Simulation summary

When CoSi (B20, P213) is measured, the Debye temperature is 625 K (from elastic constants). With DFT-r2SCAN, we obtain for CsCl-type CoSi [Pm-3m] a Debye temperature from elastic wave velocities of 539.8 K.
Calculations on cubic barium titanate ((111) biaxial strain, ε = +1.2%) with rSCAN yield an E$_{strain}$ of 4.343 meV per atom and an average in-plane stress (tensile positive) of 4.712 GPa.
With DFT (LDA), we obtain for Ta$_2$Mo$_2$O$_{11}$ [R$\bar{3}$m] (pressure: 2 GPa) an average volume per atom of 13.8 A^3/atom.
Calculations on Fe$_3$CoPt$_2$ [P3m1] with DFT-PBEsol (remark: doubtful: the run may have ended in a false, metastable or unconverged electronic or spin state) yield a ΔH$_f$ of 0.11 eV per atom.
With DFT (LDA), we obtain for InBN$_2$ [Cm] an electronic density of states near the Fermi level (within about 0.4 eV) of 0.231 states/eV per atom.
In experiments on SnO2 (P42/mnm), the volume is 11.92 Å³/atom (diffraction). Calculations on tin dioxide [P3$_2$21] with PET-OMAD-S+D3(BJ) (machine-learned potential) yield an average volume per atom of 15.0 A^3/atom.
Calculations on Pt2IrNiSi4 [Pm] with DFT (LDA) (remark: doubtful: it includes the strain energy of another functional's geometry) yield a ΔH$_f$ of -0.67 eV per atom.
Calculations on WMoN2 [Pmm2] (+2% uniaxial strain along [100]) with DFT (LDA) yield a calculated energy gap of 0.00 eV.
With DFT-r2SCAN, we obtain for HfNbTi$_2$Si$_4$ [Pmmm] (remark: doubtful: the cell's symmetry or starting geometry may have kept it from a lower structure) a ρ of 6.390 g/cm³, a mean nearest-neighbour (NN) spacing of 2.599 Å, a unit cell dimension a of 3.644 Å, a unit-cell edge length b of 4.524 Å, a lattice constant c of 7.557 Å and a mean distance d$_{avg}$ of the 12 nearest atoms from the Nb site of 2.859 Å.
Calculations on HoMn6Ge6 [P6/mmm] with DFT-PBE yield an average volume per atom of 14.5 A^3/atom.
Measurements on Ba2In2O5 (Ima2) find an optical gap of 2.94 eV (at an unstated temperature, by diffuse reflectance spectroscopy, on a polycrystal). Calculations on Ba2In2O5 [Ima2] (-2.25% uniaxial strain along [100]) with HSE06@PBE yield a calculated minimum direct band gap of 2.349 eV.
With SevenNet-l3i5 (machine-learned potential), we obtain for CrWN$_2$ [P$\bar{3}$m1] an average volume per atom of 9.2 A^3/atom.
In the lab, SiC (F-43m) shows a smallest direct gap of 6.0 eV (3C, 298 K). Calculations on zinc-blende silicon carbide with GW (G0W0@PBE) yield a calculated minimum direct band gap of 5.622 eV.
With HSE06@PBE, we obtain for Ga$_4$Al$_4$As$_7$Sb [Pm] (-2% uniaxial deformation along [001]) a calculated minimum direct band gap of 1.222 eV.
Calculations on germanium carbide [P3m1] ((0001) biaxial strain, ε = -4.5%) with DFT-PBEsol (remark: without LO-TO splitting) yield a highest-frequency Γ mode without LO–TO splitting of 820 cm^-1.
Calculations on Ga$_6$N$_3$P$_2$As [P3m1] with TPSS yield an electronic density of states near the Fermi level (within about 0.4 eV) of 0.072 states/eV per atom.
With r2SCAN+rVV10, we obtain for SnZnO$_2$ [P2$_1$/m] an average volume per atom of 14.7 A^3/atom.
With DFT-PBEsol, we obtain for YGaN$_2$ [R$\bar{3}$m] an average electron effective mass of 0.40 m0.
With PET-OMat-S (machine-learned potential), we obtain for PtCo$_5$Al$_2$ [R$\bar{3}$m] an average volume per atom of 12.1 A^3/atom.
With r2SCAN+rVV10, we obtain for YLuSi$_2$O$_7$ [C2/m] ((100) biaxial strain, ε = -1%) a calculated minimum direct band gap of 5.335 eV.
Calculations on VCo$_2$Ge [Fm$\bar{3}$m] (pressure: 8 GPa) with WC yield a magnetic moment of 0.69 μB/atom.
Calculations on BiGaAsSb [R3m] with MACE-MPA-0 (machine-learned potential) (remark: without LO-TO splitting) yield a highest-frequency Γ mode without LO–TO splitting of 126 cm^-1.
With DFT-PBE, we obtain for NaLaRu$_2$O$_6$ [Amm2] ((001) biaxial strain, ε = +2%) a longest O bond length in the first coordination shell of 2.088 Å and a perpendicular strain ε$_⊥$ along the (001) normal of -1.947 %.
Calculations on LiGaMo$_2$O$_8$ [P$\bar{1}$] ((010) biaxial strain, ε = -2.4%) with DFT-HSE06 yield a calculated minimum direct band gap of 4.798 eV.